Calculations on a sheet of NiRe2O8 [P-3m1] (2 layers) with rVV10 yield a net moment of 0.2 μB/atom.

With TM, we obtain for manganese substituting for molybdenum in TiMoNi2Al4 [Pmm2] (1 in 4) a density of states within about 0.4 eV of the Fermi level of 0.689 states/eV per atom, a spin polarisation near the Fermi level of 0.89 %, a net spin moment of the cell of 3.253 μB and a largest spin moment on one atom of 2.642 μB.

Calculations on VRuCoGa [F-43m] with DFT (PBEsol) yield a net moment of 0.2 μB/atom. Experiment gives VRuCoGa (alloy, Pm-3m) a saturation moment per atom of 0.21 μB (5 K, VSM magnetisation isotherm up to 40 kOe).

With SOGGA, we obtain for barium substituting for calcium in CaNbRh [P4/nmm] (1 in 8) a density of states within about 0.4 eV of the Fermi level of 0.737 states/eV per atom.

With DFT (PBEsol), we obtain for a neutral vacant platinum site (next to 2 Au, 8 Pt and 2 Sn) in Pt6AuSn [P4/mmm] (32-atom cell) a density of states within about 0.4 eV of the Fermi level of 0.868 states/eV per atom.

With BEEF-vdW, we obtain for a slab cut parallel to the (311) plane of NiSi2 (about 15 Å thick) a density of states within about 0.2 eV of the Fermi level of 0.211 states/eV per atom.

Calculations on the (1 0 0) face of RbMgSb [P4/nmm] (17.0 Å film) with hybrid DFT (HSE06) yield a theoretical band gap of 1.4 eV.

With DFT (PBEsol), we obtain for a slab cut parallel to the (001) plane of RuInO4 (about 8 Å thick (on the ordered crystal's own axes), with S for the outermost O) a mean distance to the nearest neighbour of 1.979 Å, a height between the outermost atoms of 7.974 Å and a distance from a replaced site to the nearest atom of the rest of the film of 2.184 Å.

Calculations on the (1 0 0) face of BaI4 [P-1] (5.7 Å film) with r2SCAN+D3(BJ)-ATM (remark: doubtful: it includes the strain energy of another functional's geometry) yield a surface energy of 0.2 J/m2.

With r2SCAN+SOC, we obtain for the (110) surface of Ba8Ca [I4/mmm] (9.0 Å film) a theoretical band gap of 0.0 eV.

With DFT (PBEsol), we obtain for neutral antisite scandium on the tellurium sublattice in Sc2SbTe [R3m] (28-atom cell, from the pure elements) a defect formation energy of 4.4 eV.

With HSE12s+SOC, we obtain for the (11-20) face of InAl4N2P3 [R3m] (7.3 Å film) a theoretical band gap of 1.9 eV.